| Crystal | Space group | Case | Functional | Remark | Result | expt. |
|---|---|---|---|---|---|---|
| NaSrP3O9 | P-1 | - | HSE06 | - | theoretical band-gap energy 7.55 eV | - |
| barium lead chloride (Ba<sub>3</sub>PbCl<sub>8</sub>) | #139 | - | HSE06 | - | theoretical minimum direct band gap 5.75 eV; bandgap calculated with spin–orbit coupling (SOC) 4.62 eV | - |
| Na<sub>3</sub>OBr antiperovskite | - | (110) face | r2SCAN | - | surface formation energy 0.58 J m⁻² | - |
| proustite (Ag<sub>3</sub>AsS<sub>3</sub>) | - | - | r2SCAN | - | atomic volume 21.7 Å^3/atom | volume 20.83 Å³/atom (35 K, diffraction) |
| GaAl(PO<sub>4</sub>)<sub>2</sub> | #5 | - | r2SCAN | - | formation energy from the elements -2.58 eV per atom | - |
| CaMg<sub>7</sub>Si<sub>8</sub>O<sub>24</sub> | #1 | - | HSE06 | - | theoretical band-gap energy 6.72 eV | - |
| Ba-Ir-Ga compound Ba<sub>3</sub>Ir<sub>4</sub>Ga<sub>4</sub> | #217 | - | r2SCAN | - | atomic volume 22.4 Å^3/atom | - |
| Pt-Cu compound Pt<sub>5</sub>Cu<sub>4</sub> | #139 | - | r2SCAN | - | D<sub>calc</sub> 16.44 g/cm³; formation energy ΔE<sub>cp</sub> relative to the most competing phases 56 meV per atom; cohesive energy E<sub>c</sub> 5.01 eV per atom; D(E<sub>F</sub>) 0.55 per eV per atom | - |
| GaSb-I | - | - | r2SCAN | - | theoretical band-gap energy 0.42 eV | band gap 0.8 eV (80 K, optical absorption edge) |
| platinum sulfide (Pt<sub>2</sub>S<sub>3</sub>) | #166 | - | rev-vdW-DF2 | - | atomic volume 17.9 Å^3/atom | - |
| RbHCl<sub>2</sub> | #140 | (100) face | r2SCAN | - | surface formation energy 0.15 J m⁻² | - |
| Y-Ir compound YIr<sub>3</sub> | #166 | - | r2SCAN, harmonic | - | frequency of the lowest-lying optic mode at the Brillouin-zone centre (r²SCAN, imaginary taken as negative) 28 cm-1; r2SCAN maximum zone-center phonon frequency without the nonanalytic correction 236 cm-1; lowest r2SCAN phonon frequency at zone-boundary points q = G/2 (negative if imaginary) -29 cm-1; largest imaginary phonon frequency (r2SCAN, given as negative, 0 if none) -29 cm-1; highest frequency in the r²SCAN phonon dispersion 241 cm-1 | - |
| bismuth selenide (Bi<sub>8</sub>Se<sub>3</sub>) | #166 | - | r2SCAN+rVV10 | - | D<sub>calc</sub> 8.91 g/cm³; formation energy ΔE<sub>cp</sub> relative to the most competing phases 7 meV per atom; cohesive energy E<sub>c</sub> 2.78 eV per atom; D(E<sub>F</sub>) 0.06 per eV per atom | - |
| NbFeB | P-62m | - | r2SCAN+rVV10 | - | D<sub>calc</sub> 7.99 g/cm³; formation energy ΔE<sub>cp</sub> relative to the most competing phases 55 meV per atom; cohesive energy E<sub>c</sub> 6.50 eV per atom; D(E<sub>F</sub>) 0.41 per eV per atom | - |
| MnAsO<sub>4</sub> | #14 | transition: Curie | HSE06 fit to orders | - | Curie-Weiss temperature from HSE06 energy mapping 2 K | - |
| MgScAlO4 | R3m | (11-23) surface | r2SCAN | - | surface formation energy 1.69 J m⁻² | - |
| barium calcium iodide (Ba<sub>2</sub>CaI<sub>6</sub>) | #14 | - | r2SCAN | - | atomic volume 43.7 Å^3/atom | - |
| 1T-ZrS2 | P-3m1 | no spin | r2SCANh | - | formation energy from the elements -1.84 eV per atom | ZrS2 (hexagonal, P-3m1): formation enthalpy -577.4 kJ/mol, or -1.995 eV/atom (298 K) |
| barium calcium titanium hydride (BaCa<sub>2</sub>Ti<sub>2</sub>H<sub>14</sub>) | #139 | - | the RPA on formation and cohesion (on r2SCAN's orbitals) | from hcp Ti | RPA formation energy -0.51 eV per atom | - |
| perovskite KMgF<sub>3</sub> | #221 | - | r2SCAN | - | bulk modulus B 78 GPa | bulk modulus 71.2 GPa (cubic perovskite, high-pressure synchrotron powder x-ray diffraction) |
| potassium cadmium phosphide (K<sub>4</sub>CdP<sub>2</sub>) | #166 | - | HSE06 | - | theoretical minimum direct band gap 1.56 eV; bandgap calculated with spin–orbit coupling (SOC) 1.47 eV | - |
| tetragonal BaO2 | I4/mmm | - | r2SCAN | - | D<sub>calc</sub> 5.65 g/cm³; formation energy ΔE<sub>cp</sub> relative to the most competing phases -188 meV per atom; cohesive energy E<sub>c</sub> 4.66 eV per atom | density 5.43 g/cm³ (tetragonal) |
| barium manganese oxide (Ba<sub>2</sub>Mn<sub>2</sub>O<sub>5</sub>) | #74 | - | r2SCAN | the magnetic order is undecided | magnetization M 0.89 μ_B/atom | - |
| chalcopyrite AgInS<sub>2</sub> | - | - | the RPA on a reaction (on r2SCAN's orbitals) | - | RPA reaction energy for release of solid S 0.50 eV per S atom | - |
| cobalt tantalum telluride (CoTaTe<sub>2</sub>) | #14 | (100) face | r2SCAN+rVV10 | - | WF 4.59 eV | - |
| Sc<sub>4</sub>SiS<sub>3</sub> | #139 | - | r2SCAN | - | bulk modulus B 97 GPa | - |
| BaSrEuBiO6 | P-1 | - | r2SCAN | - | formation energy from the elements -2.46 eV per atom | - |
| zirconium cobalt indium antimonide (Zr<sub>4</sub>Co<sub>2</sub>In<sub>4</sub>Sb) | #10 | - | r2SCAN | - | magnetization M 0.00 μ_B/atom | - |
| Mn5Co3 | Cmmm | transition: Curie | r2SCAN | - | magnetic energy difference E<sub>disordered</sub> − E<sub>ordered</sub> 263 meV per spin; ratio of spin-disordered to spin-ordered local moment magnitude 100 %; P(spin-disordered) − P(spin-ordered) 4.2 GPa | - |
| Y-Co-Cu compound Y<sub>12</sub>Co<sub>6</sub>Cu | #204 | - | r2SCAN | - | formation energy from the elements -0.04 eV per atom | - |
| magnesium gold germanide (Mg<sub>5</sub>Au<sub>4</sub>Ge) | #123 | - | r2SCAN | - | D<sub>calc</sub> 9.17 g/cm³; formation energy ΔE<sub>cp</sub> relative to the most competing phases 46 meV per atom; cohesive energy E<sub>c</sub> 3.11 eV per atom; D(E<sub>F</sub>) 0.26 per eV per atom | - |
| yttrium aluminum vanadium oxide (Y<sub>3</sub>Al<sub>3</sub>V<sub>2</sub>O<sub>12</sub>) | #230 | - | derived from the filling of voids (a learned potential's choice of filling) | - | Li insertion capacity 21 mAh/g | - |